Calculated properties

compound, symmetry, system, lab value, method, remark, result
PdNbHf, #129, -, -, LDA, doubtful: it includes the strain energy of another functional's geometry, energy of formation -0.4 eV/atom
GaCoGe, #62, "arsenic at the germanium position, 25% As", -, LDA, -, density of states within about 0.4 eV of the Fermi level 0.571 states/eV per atom
ReLi5N4, #59, "(010) surface, 10.0 Å film", -, MS-PBEl, -, calculated band gap 2.7 eV
RbBeI3, C2/m, -, -, HSE06, -, calculated widest gap near the Fermi level 4.923 eV; calculated gap between filled and empty levels 4.923 eV
In3AlGa2As3Sb3, P31m, -, -, PBE0, -, calculated band gap 1.2 eV
orthorhombic perovskite CrCaO3, -, -, "ordered moment = 1.2 μB (perovskite, for Cr, quoted experimental value)", PBEsol, not the ground state, density of states within about 0.4 eV of the Fermi level 0.526 states/eV per atom; spin polarisation near the Fermi level 92.37 %; largest spin moment on one atom 1.678 μB
SnNbS3Se, #156, "bismuth at the tin position (next to 6 S), 1 in 6", -, optB88-vdW, -, density of states within about 0.4 eV of the Fermi level 0.440 states/eV per atom
SrCa2Ir, Cmcm, "neutral Ca-on-Sr antisite, 24-atom cell, from the pure elements", -, HSE06, doubtful: it includes the strain energy of another functional's geometry, defect formation energy -0.1 eV
Cd2HgO3, R-3m, "(11-20) surface, 6.8 Å film", -, MACE-MPA-0 (machine-learned potential), -, surface energy 0.5 J/m2
KFeMo2O8, P-3m1, "(10-10) surface, 14.8 Å film", -, vdW-DF2, doubtful: it includes the strain energy of another functional's geometry, surface energy 1.6 J/m2
PdCoSb2, #164, "(10-10) surface, 13.7 Å film", -, HISS, doubtful: it includes the strain energy of another functional's geometry, surface energy 1.0 J/m2
Al11MnLa, #2, "zinc at the aluminum position (next to 10 Al), 1 in 22", -, PBEsol, -, density of states within about 0.4 eV of the Fermi level 0.464 states/eV per atom
NbPd8, I4/mmm, "(100) surface, 4.1 Å film", -, PBEsol, -, surface energy 2.1 J/m2
Al5ZrSc2, #139, "neutral zirconium antisite on the scandium site, 32-atom cell, from the pure elements", -, PBEsol, doubtful: it relaxed to a cell whose proportions differ from the given one's by over 8%, defect formation energy -0.1 eV
MoTa3, #74, "(001) surface, 9.2 Å film", -, BEEF-vdW, doubtful, density of states within about 0.2 eV of the Fermi level 1.168 states/eV per atom
SnZn8Cu4, #12, "neutral tin antisite on the copper site, 26-atom cell", -, r2SCAN, -, density of states within about 0.4 eV of the Fermi level 0.296 states/eV per atom
ZrAu2, I4/mmm, -, -, LDA, doubtful: it includes the strain energy of another functional's geometry, energy of formation -0.7 eV/atom
Sc3RuPt2, P-3m1, "(10-10) surface, 11.8 Å film", -, r2SCAN+SOC, doubtful, density of states within about 0.2 eV of the Fermi level 0.499 states/eV per atom
ordered Cs0.5K1.5AuSb, #6, "neutral native potassium interstitial, 32-atom cell, from the pure elements", -, PBEsol+D3, doubtful: it includes the strain energy of another functional's geometry, defect formation energy 0.6 eV
InBiSe3, #62, "(010) surface, 4.1 Å film", "InBiSe3 (alloy, R-3m): band gap = 0.85 eV (film, optical)", HSE12s, -, calculated band gap 2.5 eV
Zr3NiCu2Al3, P31m, "Zn substituting for Cu, 1 in 6", -, PBEsol+DMFT, -, largest lasting moment of a d shell in the paramagnet 0.021 μB; largest instantaneous moment of a d shell 1.003 μB
ZnAg2La6, #164, -, -, HSE06, -, calculated band gap 0.0 eV
RhZn2Ga, P63/mmc, -, -, GAM, doubtful: it includes the strain energy of another functional's geometry, energy of formation -0.2 eV/atom
BiAg5Te6, #12, "(010) surface, 12.4 Å film", -, r2SCAN+SOC, -, work function 4.8 eV